Calculated properties

the Boltzmann equation for a metal (r²SCAN, scaled by Ziman's formula, with PBEsol's spin-orbit correction) run on Hf4AlP (P4/mcc), spin-orbit: if heavy finished: Ziman resistivity ρe-ph at T = 77 K (r²SCAN plus SOC correction, if any) = 5.75 μΩ·cm
r2SCAN meta-GGA run on Nb2Ru6B (#225), (110) facet finished: surface energy σ = 2.89 J/m^2
r²SCAN+rVV10 run on PtAu2Sn4 (#166) finished: bandwidth of hyperbolic dispersion = 0.00 eV, C* = 2, CIELAB lightness = 84, CIELAB a* = 0.00, b* = -2, minimum plasma energy over polarizations = 5.63 eV
r²SCAN+rVV10 run on AgMg2InTe4 (#121), (102) facet finished: surface energy σ = 0.45 J/m^2
r2SCAN meta-GGA run on Lu3AlO6 (#148) finished: total magnetic moment per atom = 0.00 μB/atom
r²SCAN+U run on SrCoRuO5 (#14) finished: mass per unit volume = 5.46 g/cm3, energy relative to competing phases = 48 meV per atom
r2SCAN meta-GGA run on CsCo3O6 (#12) finished: volume per atom = 14.3 Å3/atom
r²SCAN, of the electrons alone, at long wavelengths run on RaCaF4 (#36) finished: birefringence Δn = 0.022, index of refraction = 1.496
r²SCAN+rVV10 run on SrZnSb2 (#62), (301) facet finished: surface energy σ = 0.61 J/m^2
r²SCAN+rVV10, averaged at 300 K run on BiGaO3 (Pcca) finished: ⟨mh*⟩ = 1.61 m₀
r2SCAN meta-GGA run on Sr3Ag2 (#148) finished: ρph(300 K) along the best-conducting direction (r2SCAN, SOC-corrected where applicable) = 31.24 μΩ·cm
r²SCAN+rVV10 run on Ho2FeAl3 (#166) finished: bandwidth of hyperbolic dispersion = 0.00 eV, C* = 1, CIELAB lightness = 78, CIELAB a* = 1, b* = 1, minimum plasma energy over polarizations = 3.86 eV
r²SCAN+rVV10 run on zircon-type NbBO4 finished: total magnetic moment per atom = 0.00 μB/atom
Boltzmann equation in r²SCAN, with S's mass set to 79 run on palladium(II) sulfide (#131), temperature: 300, mass of: S, mass: 79.0 (remark: without scattering by electrons) finished: κl,b (300 K, BTE, r2SCAN, mass substitution on one element) = 31.63 W m⁻¹ K⁻¹, lattice thermal conductivity along the c axis at 300 K (BTE, r2SCAN, one element's mass modified) = 22.79 W m⁻¹ K⁻¹
r²SCAN+rVV10 run on Ca2LaIr (Cmcm), (041) surface finished: vacuum work function = 2.90 eV
r2SCAN meta-GGA run on BaGa2GeS6 (P1) finished: ΔHf = -1.11 eV/atom
r²SCANh run on LaMoO4 (#14) finished: static relative permittivity = 23.7
r2SCAN meta-GGA run on Cu3Au-type ScPt3 finished: RMS Fermi velocity vF,rms = 4.44 10⁵ m/s, plasma frequency ωp along a = 4.93 eV, plasma energy along the b direction = 4.93 eV, c-axis plasma frequency = 4.93 eV
HSE06 hybrid DFT run on Sc4Ge3 (#220) finished: volume per atom = 20.1 Å3/atom
r2SCAN meta-GGA run on Mg5CuAu6 (#71) finished: bulk modulus = 99 GPa
r²SCAN+rVV10 run on CdIn4As4Se (#160), (11-23) facet finished: surface energy σ = 0.74 J/m^2
r2SCAN meta-GGA run on Bi4Si3O12 (I-43d) finished: modulus of rigidity = 56 GPa, tensile modulus = 130 GPa
r2SCAN meta-GGA run on GdNi (#63) finished: volume per atom = 20.4 Å3/atom [experiment: volume = 20.62 Å³/atom (diffraction)]
r2SCAN meta-GGA run on YAgIn2 (P4/mmm) finished: total magnetic moment per atom = 0.00 μB/atom